Within DFT-PBEsol, Ba$_2$N$_2$F (C2/c) is found to have a volume of 19.1 Å³ per atom.
Within DFT-PBEsol, K$_3$ScH$_2$F$_4$ (C2/m) is found to have a volume of 17.5 Å³ per atom.
Mo$_3$Te$_2$Se$_4$ (Cm) was studied in rev-vdW-DF2, where its volume equals 22.2 Å³ per atom.
Within DFT-PBEsol, CoPt$_4$Ni$_4$ (I4/mmm) is found to have a volume of 12.7 Å³ per atom.
Within r²SCAN+D3(BJ), VMoS$_3$Se (Cm) is found to have a volume of 18.2 Å³ per atom.
stannous iodide (C2/m) was studied in r²SCAN+rVV10, where its volume equals 38.4 Å³ per atom.
Mg$_2$Y$_3$ (P4/mmm) was studied in DFT-PBEsol, where its volume equals 27.5 Å³ per atom.
In the lab, SnS (Pnma) shows a volume of 24.31 Å³/atom (diffraction). Within MACE-MPA-0 (machine-learned potential), stannous sulfide (P4/nmm) is found to have a volume of 25.1 Å³ per atom.